LuAlSi2O7 (space group C2/c, #15), lattice parameters set to LuScSi2O7 values
functional: HSE06
theoretical smallest direct gap: 5.637 eV

tetragonal barium titanate, -1.2% isotropic strain within the (001) plane
functional: PBE
lowest optical phonon at the zone centre (negative if imaginary): 70.39 cm⁻¹
mean electronic relative permittivity: 5.672
long-wavelength refractive index (mean over directions): 2.382
birefringence (extraordinary less ordinary index): -0.235
measured: unstrained BaTiO3 (P4mm): electronic permittivity 5.76 (approximate, square of visible refractive index 2.4), refractive index 2.39 (single crystal, wavelength not explicitly stated), size of the birefringence 0.064 (single crystal, at 600 nm)

chalcopyrite copper indium sulfide, +2% isotropic strain within the (001) plane
functional: PBE+D3
theoretical band gap: 0.00 eV
measured: unstrained CuInS2 (chalcopyrite, I-42d): band gap 1.53 eV (single crystal, 300 K, spectroscopic ellipsometry)

Nb2AlC MAX phase (space group P63/mmc)
functional: PBE
energy of formation: -0.58 eV/atom